First-principles data

[MACE-MPA-0 (machine-learned potential)] rhombohedral CdGeO3 (No. 167): lowest zone-centre optic mode frequency (negative when imaginary) = 35.75 1/cm
[DFT-r2SCAN] rhombohedral Sc4RhNi2Ga intermetallic (No. 166): ρ = 5.817 g cm⁻³, average nearest-neighbor distance ⟨d_NN⟩ = 2.757 Å, a = 4.553 Å, lattice parameter c = 22.41 Å, average Ni-site bond length (14 nearest neighbors) = 2.978 Å
[optB86b-vdW] hexagonal V3Se2Te4 (No. 187): calculated energy band gap = 0.00 eV
[MN15-L] tetragonal lithium barium chromium oxide (Li2BaCrO4) (No. 121), ↑↑↓↓: maximum local spin moment = 2.134 μB
[r2SCAN+rVV10] monoclinic NbMoW4CN5 (No. 6): average volume per atom = 10.3 Å^3/atom
[vdW-DF-cx] MoWRh2Co4 (Amm2): mean density of states in a window of roughly ±0.2 eV centred on E_F = 0.814 states/eV per atom, spin polarization P close to the Fermi level = -0.45 %, maximum local spin moment = 0.378 μB
[DFT-r2SCAN] Bi2O2S (Pnnm), at 3 GPa (remark: doubtful: the cell's symmetry or starting geometry may have kept it from a lower structure): average volume per atom = 17.2 Å^3/atom
[DFT-HSE06] SiSe2 (P21/c), -3% uniaxial strain along [010], other dimensions held: average nearest-neighbor distance ⟨d_NN⟩ = 2.278 Å, shortest bond length from Se to its first coordination sphere = 2.273 Å, longest Se–neighbour distance in the first coordination sphere = 2.292 Å
[HISS+SOC] trigonal CrTi3C2N2 (No. 156): mean density of states in a window of roughly ±0.2 eV centred on E_F = 0.201 states/eV per atom
[PET-MAD-S 1.6+D3(BJ) (machine-learned potential)] monoclinic C38H22 (No. 14), at 1 GPa: average volume per atom = 9.6 Å^3/atom [experiment: C38H22 (P21/c) at ambient pressure: volume 10.64 Å³/atom (173 K, diffraction)]
[DFT-HSE06] MgCu2SiS2TeSe (P1): calculated energy band gap = 2.08 eV
[DFT-PBEsol] MoIn2SbO8 (Cmmm): formation energy = -1.72 eV/atom